First-principles data

r²SCAN+D3(BJ) run on ZrNBr [Pmmn, No. 59], -0.8% equibiaxial strain in (001) finished: lattice constant a = 3.581 Å, lattice constant b = 4.072 Å, lattice constant c = 8.759 Å, density = 4.813 g/cm³, mean distance to the nearest neighbour = 2.337 Å, shortest distance from Zr to its first shell of neighbours = 2.129 Å; vs experimental value: ZrNBr (Pmmn): a = 3.581, b = 4.116, c = 8.701 Å (diffraction, on the paper's own axes)
PBEsol run on LiBi2NbO6 [Pm, No. 6], +1% equibiaxial strain in (010) finished: lattice constant a = 5.441 Å, lattice constant b = 3.709 Å, lattice constant c = 8.123 Å, density = 6.274 g/cm³, mean distance to the nearest neighbour = 2.020 Å, shortest distance from Li to its first shell of neighbours = 1.961 Å